Calculated properties

r²SCAN predicts that Al2ZnPt5 [Cmmm, No. 65] has a cell parameter a of 7.348 angstrom, a b-axis lattice constant of 7.988 angstrom and a lattice constant c of 3.947 angstrom.
r²SCAN gives stannite SnCdAg2Se4 a cell parameter a of 6.007 angstrom and a lattice constant c of 12.43 angstrom.
r²SCAN predicts that a vanadium-on-W substitution in Rh6WMg [P4/mmm, No. 123] (1 in every 4 substituted) has a cell parameter a of 5.432 angstrom, a lattice constant c of 3.805 angstrom, a ⟨dNN⟩ (dopant site, 12-fold coordination) of 2.674 angstrom and a ΔV/V (per-atom volumes) of -0.532 %.
r²SCAN gives Al5Ga3P4As4 [R3m, No. 160] a cell parameter a of 3.940 angstrom and a lattice constant c of 77.21 angstrom.
r²SCAN gives Ga2InN2As [Imm2, No. 44] a cell parameter a of 3.490 angstrom, a b-axis lattice constant of 3.629 angstrom and a lattice constant c of 15.13 angstrom.
HSE gives SrSeO3 [P21/m, No. 11] a cell parameter a of 4.463 angstrom, a b-axis lattice constant of 5.520 angstrom, a lattice constant c of 6.627 angstrom, a ρ of 4.581 g/cm³, a nearest-neighbor distance averaged over all atoms of 1.883 angstrom and a β angle of the conventional unit cell of 107.7 degrees. In the lab, it shows a = 6.57, b = 5.475, c = 4.455 Å (295 K, combined X-ray and neutron powder diffraction, on the paper's own axes).
r²SCAN predicts that the Ga_Hg defect (site 1 of 4) in Hg4Cd3Te7 [Cm, No. 8] (1 in every 8 substituted) has a cell parameter a of 33.07 angstrom, a b-axis lattice constant of 4.670 angstrom, a lattice constant c of 6.534 angstrom, a ⟨dNN⟩ (dopant site, 4-fold coordination) of 2.713 angstrom and a ΔV/V (per-atom volumes) of -0.193 %.
r²SCAN predicts that Ga3Al5N7As [Cm] has a cell parameter a of 21.78 angstrom, a b-axis lattice constant of 3.240 angstrom and a lattice constant c of 5.604 angstrom.
HSE predicts that the Cd_Al defect in monoclinic NbAlO4 (1 in every 6 substituted) has a cell parameter a of 12.36 angstrom, a b-axis lattice constant of 3.779 angstrom, a lattice constant c of 6.567 angstrom, a ⟨dNN⟩ (dopant site, 6-fold coordination) of 2.189 angstrom and a ΔV/V (per-atom volumes) of 4.348 %.
r²SCAN predicts that the Zr_Ti defect in GaPtTi [P63/mmc, No. 194] (1 in every 12 substituted) has a cell parameter a of 4.390 angstrom, a lattice constant c of 5.535 angstrom, a ⟨dNN⟩ (dopant site, 14-fold coordination) of 2.914 angstrom and a ΔV/V (per-atom volumes) of 1.198 %.
GGA-PBEsol gives the Fe_Pt defect (next to 12 Pt) in CuPt7 [Fm-3m, No. 225] (1 in every 28 substituted) a cell parameter a of 7.744 angstrom, a ⟨dNN⟩ (dopant site, 12-fold coordination) of 2.700 angstrom and a ΔV/V (per-atom volumes) of -0.707 %.
GGA-PBEsol predicts that Fe2VNb [P4/mmm, No. 123] has a cell parameter a of 2.791 angstrom, a lattice constant c of 6.401 angstrom, a ρ of 8.510 g/cm³, a nearest-neighbor distance averaged over all atoms of 2.470 angstrom and a closest atom–atom distance of 2.393 angstrom.
r²SCAN gives AuPt2Sr4 [R-3m, No. 166] a cell parameter a of 5.239 angstrom and a lattice constant c of 25.77 angstrom.
GGA-PBEsol gives Pd2AgSe4 [I41/amd] a cell parameter a of 7.534 angstrom and a lattice constant c of 10.62 angstrom.
r²SCAN predicts that Au4Y3Si4 [Immm, No. 71] has a cell parameter a of 4.130 angstrom, a b-axis lattice constant of 4.209 angstrom and a lattice constant c of 24.88 angstrom.
GGA-PBEsol gives SrB2PbS6 [P-1, No. 2] a cell parameter a of 6.165 angstrom, a b-axis lattice constant of 6.176 angstrom, a lattice constant c of 7.939 angstrom, a ρ of 3.605 g/cm³, a nearest-neighbor distance averaged over all atoms of 2.006 angstrom and an average distance between Pb and its 6 nearest neighbours of 2.707 angstrom.
r²SCAN gives the Ag_Si defect in CaF2-type NiSi2 (1 in every 16 substituted) a cell parameter a of 5.403 angstrom, a ⟨dNN⟩ (dopant site, 4-fold coordination) of 2.473 angstrom and a ΔV/V (per-atom volumes) of 0.808 %.
r²SCAN predicts that the As_O defect in Fe3O4 [I41/amd, No. 141] (1 in every 16 substituted) has a cell parameter a of 6.030 angstrom, a lattice constant c of 8.524 angstrom, a ⟨dNN⟩ (dopant site, 4-fold coordination) of 2.335 angstrom and a ΔV/V (per-atom volumes) of 2.678 %.
r²SCAN predicts that the Li_Cu defect (site 2 of 3) in Cu5CoY6 [C2/m, No. 12] (1 in every 10 substituted) has a cell parameter a of 8.456 angstrom, a b-axis lattice constant of 14.63 angstrom, a lattice constant c of 4.891 angstrom, a ⟨dNN⟩ (dopant site, 8-fold coordination) of 3.048 angstrom and a ΔV/V (per-atom volumes) of 1.109 %.
r²SCAN gives TaSi4C5 [P3m1, No. 156] a cell parameter a of 3.129 angstrom and a lattice constant c of 13.11 angstrom.
r²SCAN+D3(BJ) gives As substituting for S (site 7 of 7) in Ta2W2S7Se [Cm] (1 in 21) a cell parameter a of 15.50 angstrom, a b-axis lattice constant of 3.265 angstrom, a lattice constant c of 11.32 angstrom, a ⟨dNN⟩ (dopant site, 3-fold coordination) of 2.556 angstrom and a ΔV/V (per-atom volumes) of 0.263 %.
r²SCAN gives Sn2PbMgTe4 [P2/m, No. 10] a cell parameter a of 7.720 angstrom, a b-axis lattice constant of 4.480 angstrom and a lattice constant c of 7.776 angstrom.
GGA-PBEsol gives Tl12Li3SF14 [P1, No. 1] a cell parameter a of 9.114 angstrom, a b-axis lattice constant of 9.115 angstrom and a lattice constant c of 9.144 angstrom.
r²SCAN predicts that the C_N defect (next to 6 Ti) in SnTiScN [P-3m1, No. 164] (1 in every 8 substituted) has a cell parameter a of 3.224 angstrom, a lattice constant c of 13.96 angstrom, a ⟨dNN⟩ (dopant site, 6-fold coordination) of 2.142 angstrom and a ΔV/V (per-atom volumes) of 0.301 %.